Computed values

formula	expt.	theory	volume [A^3/atom]
cubic potassium bromoplatinate	volume 30.80 Å³/atom (diffraction)	r2SCAN+rVV10	29.7